crystal	symmetry	system	theory	remark	calculated band gap [eV]	experiment
cesium thulium cadmium telluride CsTmCdTe<sub>3</sub>	Cmcm	-	DFT-HSE06	4f levels left out	2.28	band gap 2.01 eV (orthorhombic)
cesium yttrium mercury selenide CsYHgSe<sub>3</sub>	Cmcm	-	LAK	-	2.04	band gap 2.54 eV (single crystal, (001) face, single-crystal optical absorption)
Cs2AgSbCl6 double perovskite	Fm-3m	on the r2SCAN+rVV10 structure	PBEsol-1/2	-	2.60	-
zircon-type lutetium orthovanadate	-	-	r²SCAN0	-	5.69	band gap 3.87 eV (luminescence excitation spectra)